{"formula": "Mg2HgSe2Te", "sg": "Cmc21, No. 36", "xc": "HSE06", "calculated band-gap energy [eV]": 2.16}
{"formula": "Mg4Au2Ag3", "sg": "P-3m1, No. 164", "case": "Hg_Ag (14-fold site), 1/12 substitution", "xc": "HSE06", "energy of substitution [eV]": -0.07}
{"formula": "ordered TaW0.5Mo0.5Se4", "sg": "P1, No. 1", "case": "neutral V_Ta (site 1 of 2), cell size N_atoms = 24", "xc": "r2SCAN", "D(E) averaged from about 0.4 eV below to about 0.4 eV above E_F [states/eV per atom]": 0.365}
{"formula": "Ag3As2O8", "sg": "P-1, No. 2", "case": "neutral V_O (site 1 of 4), cell size N_atoms = 26", "xc": "r2SCAN", "average displacement of first-nearest-neighbor atoms away from the defect site [Å]": -0.193, "maximum host-atom displacement Δr_max [Å]": 0.447}
{"formula": "Na2ScSbSe3S", "sg": "Pm, No. 6", "xc": "PET-OMat-S+D3(BJ) (machine-learned potential)", "ΔE_f [eV atom⁻¹]": -1.19}
{"formula": "PbGeTe6", "sg": "P4/mmm, No. 123", "xc": "PBEsol", "D(E) averaged from about 0.4 eV below to about 0.4 eV above E_F [states/eV per atom]": 0.432, "alloy formation enthalpy from the P4/mmm parent compounds PbTe3 and GeTe3 [meV atom⁻¹]": 14.52}
{"formula": "InSn3Se4", "sg": "P4/mmm", "xc": "r2SCAN", "lattice parameter a [Å]": 4.223, "unit-cell parameter c [Å]": 12.03}
{"formula": "NbPtCu2Ni2", "sg": "Imm2, No. 44", "xc": "r2SCAN+rVV10", "calculated band-gap energy [eV]": 0.00}
{"formula": "PtGeTe", "sg": "Pca21", "case": "(100) surface, 12.5 Å film", "xc": "HSE03", "E_vac − E_F [eV]": 4.77}
{"formula": "Ni2AgCuIn2", "sg": "P3m1, No. 156", "xc": "PBEsol", "ΔE_f [eV atom⁻¹]": 0.00}
{"formula": "Zr2PdAl", "case": "(110) film, about 11 Å thick, with In for the outermost Al", "xc": "TM", "calculated band-gap energy [eV]": 0.00}
{"formula": "BaSrTe2", "sg": "R3m", "case": "(11-20) surface, 11.7 Å film", "xc": "PBEsol+D3(BJ)", "calculated minimum direct band gap [eV]": 2.050}
{"formula": "PrAlGe", "sg": "I41md", "xc": "HSE06", "net magnetization [μB per atom]": 0.67, "measured": "saturation moment per atom = 0.8167 μB (along c, 2 K, saturation magnetization)"}
{"formula": "SnF3", "sg": "Fm-3m, No. 225", "case": "(001) face, slab thickness = 8.7 Å", "xc": "PBEsol", "electron affinity [eV]": 4.43}
{"formula": "Zr4GaC2", "sg": "Cmcm, No. 63", "case": "neutral V_Zr (4-fold site), 42-atom supercell, referenced to the pure elements", "xc": "PBEsol", "formation enthalpy [eV]": 6.52}
{"formula": "Mg3Nb6O11", "sg": "P-3m1, No. 164", "case": "W_Mg (6-fold site), 1/6 substitution", "xc": "PBEsol+SOC", "total spin moment per cell [μB]": 2.074, "maximum local spin moment [μB]": 1.125, "magnitude of the largest atomic orbital magnetic moment [μB]": 0.128}